DFT results

Formula	Space group	System	Theory	Remark	Result	experiment
SnSeTe	P3m1, no. 156	-2.25% uniaxial strain along [1-100], other dimensions held	LDA	-	calculated band gap 0.00 eV	-
ZrSnS₂Se₂	P2/m, no. 10	-	PBE+D3(BJ)	-	formation energy -0.91 eV/atom	-
HgS	P3₂21, no. 154	-	PW91	-	electron effective mass 0.72 m_e	HgS (β, F-43m): electron mass = 0.028 m_e
RhCu₃	Cmme, no. 67	-	PBEsol	-	density of states within about 0.2 eV of the Fermi level 0.718 states/eV per atom	-
ordered Ga₀.₅Al₀.₅Sb	P3m1, no. 156	-1% biaxial strain in the (10-10) plane	PET-OMAD-S (machine-learned potential)	without LO-TO splitting	highest zone-center phonon 331 cm-1	-
Fe₁₃Si₃	Pm-3m, no. 221	-	PBEsol	-	magnetic moment 1.43 μB/atom	-
Ge2Sc2STe4	Cm	-	PET-OMat-S (machine-learned potential)	-	volume 27.8 Å³/atom	-
FeCrO₄	-	two-dimensional crystal, +1.5% uniaxial strain in its plane, at right angles to a shortest lattice vector	PBE+U	doubtful	work function 7.57 eV	-
PtP₂	C2/c, no. 15	-	MACE-MPA-0 (machine-learned potential)	-	volume 17.0 Å³/atom	PtP2 (Pa-3): volume = 15.40 Å³/atom (diffraction)
RbGaTe₂	P6₃/mmc, no. 194	-	PBEsol	-	volume 31.6 Å³/atom	-
PdCdSi	Fmmm, no. 69	-	PBEsol	-	calculated band gap 0.00 eV	-
Sn2GeC	P3m1	-	LDA	without LO-TO splitting	highest zone-center phonon 532 cm-1	-